crystal	symmetry	system	theory	result	experiment
WZrTi$_{2}$N$_{4}$	Pmm2, orthorhombic	-	HSE12+SOC	near-Fermi-level density of states (DOS, window half-width ≈ 0.2 eV) 0.264 states/eV per atom	-
chalcopyrite magnesium silicon phosphide	-	-	BLYP	calculated minimum direct energy gap 1.738 eV	band gap = 2.34 eV (chalcopyrite, UV-vis-NIR transmittance)
HfZrMo$_{3}$Cr	R3m, rhombohedral	-	r2SCAN-L	near-Fermi-level density of states (DOS, window half-width ≈ 0.4 eV) 0.673 states/eV per atom	-
AgGaTe2	R-3m	-	r2SCAN+D4	near-Fermi-level density of states (DOS, window half-width ≈ 0.2 eV) 0.491 states/eV per atom; ⟨v$_{F}$⟩ 6.478 10⁵ m/s	-
ordered Mg$_{0.5}$Zn$_{0.5}$O	P4/nmm, tetragonal	under an applied pressure of 8 GPa	HSE06 hybrid DFT	calculated minimum direct energy gap 5.027 eV	Mg0.5Zn0.5O (alloy, P63mc): band gap = 4.5 eV (film)
Mg$_{2}$AgInS$_{4}$	I-42m, tetragonal	-	r2SCAN+D4	electron effective mass m* 0.24 m0	-
tantalum pentoxide	Cmmm, orthorhombic	-	r2SCAN meta-GGA	longest Ta bond length in the first coordination shell 2.205 Å	-
B20 RuGe	-	+1% [110] uniaxial strain	DFT (PBEsol)	energy relative to the unstrained structure 1.054 meV atom⁻¹; uniaxial stress (tension positive) 2.388 GPa	-